First-principles data

Task: estimate the a learned potential, on a structure that the potential relaxed and DFT didn't result for Zr2NbHg2N2 (space group P-3m1, no. 164).
Answer: equilibrium volume V0 from ML force field relaxation only (no DFT relaxation) 16.00 Å³/atom, energy of formation ΔEf from a machine-learned interatomic potential at the geometry optimized with that potential rather than DFT -1.025 eV/atom and MLIP energy above competing phases (MLIP-relaxed structure, no DFT relaxation) 85 meV atom⁻¹

Task: estimate the a learned potential, on a structure that the potential relaxed and DFT didn't result for Na3Bi2O6 (space group P2/c).
Answer: equilibrium volume V0 from ML force field relaxation only (no DFT relaxation) 14.27 Å³/atom, energy of formation ΔEf from a machine-learned interatomic potential at the geometry optimized with that potential rather than DFT -1.334 eV/atom and MLIP energy above competing phases (MLIP-relaxed structure, no DFT relaxation) 64 meV atom⁻¹

Task: estimate the a learned potential, on a structure that the potential relaxed and DFT didn't result for TiNb3Al8 (space group P4/nmm, no. 129).
Answer: equilibrium volume V0 from ML force field relaxation only (no DFT relaxation) 15.98 Å³/atom, energy of formation ΔEf from a machine-learned interatomic potential at the geometry optimized with that potential rather than DFT -0.392 eV/atom and MLIP energy above competing phases (MLIP-relaxed structure, no DFT relaxation) 39 meV atom⁻¹

Task: estimate the a learned potential, on a structure that the potential relaxed and DFT didn't result for ScHfW3C5 (space group P6_3mc, no. 186).
Answer: equilibrium volume V0 from ML force field relaxation only (no DFT relaxation) 10.83 Å³/atom, energy of formation ΔEf from a machine-learned interatomic potential at the geometry optimized with that potential rather than DFT -0.435 eV/atom and MLIP energy above competing phases (MLIP-relaxed structure, no DFT relaxation) 59 meV atom⁻¹

Task: estimate the a learned potential, on a structure that the potential relaxed and DFT didn't result for Li2SrBr4 (space group Imma, no. 74).
Answer: equilibrium volume V0 from ML force field relaxation only (no DFT relaxation) 28.25 Å³/atom, energy of formation ΔEf from a machine-learned interatomic potential at the geometry optimized with that potential rather than DFT -2.026 eV/atom and MLIP energy above competing phases (MLIP-relaxed structure, no DFT relaxation) 55 meV atom⁻¹

Task: estimate the a learned potential, on a structure that the potential relaxed and DFT didn't result for Cu3Sb (space group P-3).
Answer: equilibrium volume V0 from ML force field relaxation only (no DFT relaxation) 16.38 Å³/atom, energy of formation ΔEf from a machine-learned interatomic potential at the geometry optimized with that potential rather than DFT 0.104 eV/atom and MLIP energy above competing phases (MLIP-relaxed structure, no DFT relaxation) 144 meV atom⁻¹
As measured, Cu3Sb (phase not stated) has a formation enthalpy of -2.5 kcal/mol (298 K).

Task: estimate the a learned potential, on a structure that the potential relaxed and DFT didn't result for Ca2PtN (space group Cmcm, no. 63).
Answer: equilibrium volume V0 from ML force field relaxation only (no DFT relaxation) 19.11 Å³/atom, energy of formation ΔEf from a machine-learned interatomic potential at the geometry optimized with that potential rather than DFT -0.641 eV/atom and MLIP energy above competing phases (MLIP-relaxed structure, no DFT relaxation) 219 meV atom⁻¹

Task: estimate the a learned potential, on a structure that the potential relaxed and DFT didn't result for Ti11Ta3Mo6Pt2Au6C16 (space group R-3m, no. 166).
Answer: equilibrium volume V0 from ML force field relaxation only (no DFT relaxation) 12.00 Å³/atom, energy of formation ΔEf from a machine-learned interatomic potential at the geometry optimized with that potential rather than DFT -0.573 eV/atom and MLIP energy above competing phases (MLIP-relaxed structure, no DFT relaxation) 74 meV atom⁻¹

Task: estimate the a learned potential, on a structure that the potential relaxed and DFT didn't result for Ti3Ni6Si2 (space group Im-3m, no. 229).
Answer: equilibrium volume V0 from ML force field relaxation only (no DFT relaxation) 12.40 Å³/atom, energy of formation ΔEf from a machine-learned interatomic potential at the geometry optimized with that potential rather than DFT -0.530 eV/atom and MLIP energy above competing phases (MLIP-relaxed structure, no DFT relaxation) 104 meV atom⁻¹

Task: estimate the a learned potential, on a structure that the potential relaxed and DFT didn't result for CsZr8Ga2Si4As2 (space group Cmmm, no. 65).
Answer: equilibrium volume V0 from ML force field relaxation only (no DFT relaxation) 20.01 Å³/atom, energy of formation ΔEf from a machine-learned interatomic potential at the geometry optimized with that potential rather than DFT -0.914 eV/atom and MLIP energy above competing phases (MLIP-relaxed structure, no DFT relaxation) 20 meV atom⁻¹

Task: estimate the a learned potential, on a structure that the potential relaxed and DFT didn't result for BaLaZr3Ru2PbS (space group P4/nmm, no. 129).
Answer: equilibrium volume V0 from ML force field relaxation only (no DFT relaxation) 24.59 Å³/atom, energy of formation ΔEf from a machine-learned interatomic potential at the geometry optimized with that potential rather than DFT -0.997 eV/atom and MLIP energy above competing phases (MLIP-relaxed structure, no DFT relaxation) 47 meV atom⁻¹

Task: estimate the a learned potential, on a structure that the potential relaxed and DFT didn't result for CaLaGe3 (space group Cmcm, no. 63).
Answer: equilibrium volume V0 from ML force field relaxation only (no DFT relaxation) 24.85 Å³/atom, energy of formation ΔEf from a machine-learned interatomic potential at the geometry optimized with that potential rather than DFT -0.572 eV/atom and MLIP energy above competing phases (MLIP-relaxed structure, no DFT relaxation) 152 meV atom⁻¹

Task: estimate the a learned potential, on a structure that the potential relaxed and DFT didn't result for MnCoB8 (space group P21212).
Answer: equilibrium volume V0 from ML force field relaxation only (no DFT relaxation) 7.18 Å³/atom, energy of formation ΔEf from a machine-learned interatomic potential at the geometry optimized with that potential rather than DFT -0.110 eV/atom and MLIP energy above competing phases (MLIP-relaxed structure, no DFT relaxation) 74 meV atom⁻¹

Q: What does a learned potential, on a structure that the potential relaxed and DFT didn't give for Ni2Zn3Sn2 (space group P6_3/mmc, no. 194)?
A: The equilibrium volume V0 from ML force field relaxation only (no DFT relaxation) is 17.47 Å³/atom, the energy of formation ΔEf from a machine-learned interatomic potential at the geometry optimized with that potential rather than DFT is -0.118 eV/atom and the MLIP energy above competing phases (MLIP-relaxed structure, no DFT relaxation) is 114 meV atom⁻¹.

Q: What does a learned potential, on a structure that the potential relaxed and DFT didn't give for BeAl2C2 (space group P-3m1, no. 164)?
A: The equilibrium volume V0 from ML force field relaxation only (no DFT relaxation) is 10.00 Å³/atom, the energy of formation ΔEf from a machine-learned interatomic potential at the geometry optimized with that potential rather than DFT is -0.256 eV/atom and the MLIP energy above competing phases (MLIP-relaxed structure, no DFT relaxation) is 42 meV atom⁻¹.

Q: What does a learned potential, on a structure that the potential relaxed and DFT didn't give for K2Si4O9 (space group P-1, no. 2)?
A: The equilibrium volume V0 from ML force field relaxation only (no DFT relaxation) is 16.68 Å³/atom, the energy of formation ΔEf from a machine-learned interatomic potential at the geometry optimized with that potential rather than DFT is -2.982 eV/atom and the MLIP energy above competing phases (MLIP-relaxed structure, no DFT relaxation) is 29 meV atom⁻¹.
Experimentally, K2Si4O9 (P63/m) has a volume of 12.00 Å³/atom (diffraction). Experimentally, K2Si4O9 (β) has a formation enthalpy of -4330.4 kJ/mol (298 K).

Task: estimate the a learned potential, on a structure that the potential relaxed and DFT didn't result for Ca16BiSi7O31F (space group Pm, no. 6).
Answer: equilibrium volume V0 from ML force field relaxation only (no DFT relaxation) 13.92 Å³/atom, energy of formation ΔEf from a machine-learned interatomic potential at the geometry optimized with that potential rather than DFT -3.340 eV/atom and MLIP energy above competing phases (MLIP-relaxed structure, no DFT relaxation) 28 meV atom⁻¹

Q: What does a learned potential, on a structure that the potential relaxed and DFT didn't give for Nb2NSe2 (space group R-3m)?
A: The equilibrium volume V0 from ML force field relaxation only (no DFT relaxation) is 16.45 Å³/atom, the energy of formation ΔEf from a machine-learned interatomic potential at the geometry optimized with that potential rather than DFT is -1.046 eV/atom and the MLIP energy above competing phases (MLIP-relaxed structure, no DFT relaxation) is 50 meV atom⁻¹.

Task: estimate the a learned potential, on a structure that the potential relaxed and DFT didn't result for Hf2Ta2TlTe2 (space group I4/mmm, no. 139).
Answer: equilibrium volume V0 from ML force field relaxation only (no DFT relaxation) 25.84 Å³/atom, energy of formation ΔEf from a machine-learned interatomic potential at the geometry optimized with that potential rather than DFT -0.381 eV/atom and MLIP energy above competing phases (MLIP-relaxed structure, no DFT relaxation) 119 meV atom⁻¹

Q: What does a learned potential, on a structure that the potential relaxed and DFT didn't give for ScNi2P2 (space group I4/mmm, no. 139)?
A: The equilibrium volume V0 from ML force field relaxation only (no DFT relaxation) is 12.88 Å³/atom, the energy of formation ΔEf from a machine-learned interatomic potential at the geometry optimized with that potential rather than DFT is -0.992 eV/atom and the MLIP energy above competing phases (MLIP-relaxed structure, no DFT relaxation) is 16 meV atom⁻¹.

Task: estimate the a learned potential, on a structure that the potential relaxed and DFT didn't result for Re4Zn24B (space group P4mm, no. 99).
Answer: equilibrium volume V0 from ML force field relaxation only (no DFT relaxation) 15.03 Å³/atom, energy of formation ΔEf from a machine-learned interatomic potential at the geometry optimized with that potential rather than DFT 0.028 eV/atom and MLIP energy above competing phases (MLIP-relaxed structure, no DFT relaxation) 102 meV atom⁻¹

Task: estimate the a learned potential, on a structure that the potential relaxed and DFT didn't result for TlSeIO7 (space group P1, no. 1).
Answer: equilibrium volume V0 from ML force field relaxation only (no DFT relaxation) 14.18 Å³/atom, energy of formation ΔEf from a machine-learned interatomic potential at the geometry optimized with that potential rather than DFT -0.612 eV/atom and MLIP energy above competing phases (MLIP-relaxed structure, no DFT relaxation) 0.0 meV atom⁻¹

Q: What does a learned potential, on a structure that the potential relaxed and DFT didn't give for BaTi8Tc6Pd4 (space group P4/mmm)?
A: The equilibrium volume V0 from ML force field relaxation only (no DFT relaxation) is 17.20 Å³/atom, the energy of formation ΔEf from a machine-learned interatomic potential at the geometry optimized with that potential rather than DFT is -0.473 eV/atom and the MLIP energy above competing phases (MLIP-relaxed structure, no DFT relaxation) is 107 meV atom⁻¹.

Q: What does a learned potential, on a structure that the potential relaxed and DFT didn't give for CsScO2 (space group P2_1/m, no. 11)?
A: The equilibrium volume V0 from ML force field relaxation only (no DFT relaxation) is 17.64 Å³/atom, the energy of formation ΔEf from a machine-learned interatomic potential at the geometry optimized with that potential rather than DFT is -2.855 eV/atom and the MLIP energy above competing phases (MLIP-relaxed structure, no DFT relaxation) is 130 meV atom⁻¹.

Task: estimate the a learned potential, on a structure that the potential relaxed and DFT didn't result for Pt3Sn2 (space group Pnma, no. 62).
Answer: equilibrium volume V0 from ML force field relaxation only (no DFT relaxation) 18.08 Å³/atom, energy of formation ΔEf from a machine-learned interatomic potential at the geometry optimized with that potential rather than DFT -0.452 eV/atom and MLIP energy above competing phases (MLIP-relaxed structure, no DFT relaxation) 74 meV atom⁻¹

Q: What does a learned potential, on a structure that the potential relaxed and DFT didn't give for Ti2NbHg2N2 (space group P-3m1, no. 164)?
A: The equilibrium volume V0 from ML force field relaxation only (no DFT relaxation) is 14.29 Å³/atom, the energy of formation ΔEf from a machine-learned interatomic potential at the geometry optimized with that potential rather than DFT is -0.989 eV/atom and the MLIP energy above competing phases (MLIP-relaxed structure, no DFT relaxation) is 60 meV atom⁻¹.

Task: estimate the a learned potential, on a structure that the potential relaxed and DFT didn't result for Be7C2N2 (space group P-4m2, no. 115).
Answer: equilibrium volume V0 from ML force field relaxation only (no DFT relaxation) 6.72 Å³/atom, energy of formation ΔEf from a machine-learned interatomic potential at the geometry optimized with that potential rather than DFT -0.701 eV/atom and MLIP energy above competing phases (MLIP-relaxed structure, no DFT relaxation) 48 meV atom⁻¹

Task: estimate the a learned potential, on a structure that the potential relaxed and DFT didn't result for SmWN3 (space group Iba2).
Answer: equilibrium volume V0 from ML force field relaxation only (no DFT relaxation) 13.76 Å³/atom, energy of formation ΔEf from a machine-learned interatomic potential at the geometry optimized with that potential rather than DFT -0.934 eV/atom and MLIP energy above competing phases (MLIP-relaxed structure, no DFT relaxation) 62 meV atom⁻¹

Q: What does a learned potential, on a structure that the potential relaxed and DFT didn't give for Na2Zr7N10 (space group C2/m, no. 12)?
A: The equilibrium volume V0 from ML force field relaxation only (no DFT relaxation) is 13.79 Å³/atom, the energy of formation ΔEf from a machine-learned interatomic potential at the geometry optimized with that potential rather than DFT is -1.512 eV/atom and the MLIP energy above competing phases (MLIP-relaxed structure, no DFT relaxation) is 58 meV atom⁻¹.

Task: estimate the a learned potential, on a structure that the potential relaxed and DFT didn't result for Cd15Zn16InNTe31 (space group Cm, no. 8).
Answer: equilibrium volume V0 from ML force field relaxation only (no DFT relaxation) 30.17 Å³/atom, energy of formation ΔEf from a machine-learned interatomic potential at the geometry optimized with that potential rather than DFT -0.512 eV/atom and MLIP energy above competing phases (MLIP-relaxed structure, no DFT relaxation) 30 meV atom⁻¹

Task: estimate the a learned potential, on a structure that the potential relaxed and DFT didn't result for AgNO3 (space group P4_332, no. 212).
Answer: equilibrium volume V0 from ML force field relaxation only (no DFT relaxation) 26.96 Å³/atom, energy of formation ΔEf from a machine-learned interatomic potential at the geometry optimized with that potential rather than DFT -0.197 eV/atom and MLIP energy above competing phases (MLIP-relaxed structure, no DFT relaxation) 70 meV atom⁻¹
In the lab, AgNO3 (Pbca) shows a volume of 12.97 Å³/atom (diffraction) and a formation enthalpy of -124.39 kJ/mol (298.15 K).

Task: estimate the a learned potential, on a structure that the potential relaxed and DFT didn't result for Mg3Ni (space group Pm-3m, no. 221).
Answer: equilibrium volume V0 from ML force field relaxation only (no DFT relaxation) 17.56 Å³/atom, energy of formation ΔEf from a machine-learned interatomic potential at the geometry optimized with that potential rather than DFT 0.021 eV/atom and MLIP energy above competing phases (MLIP-relaxed structure, no DFT relaxation) 134 meV atom⁻¹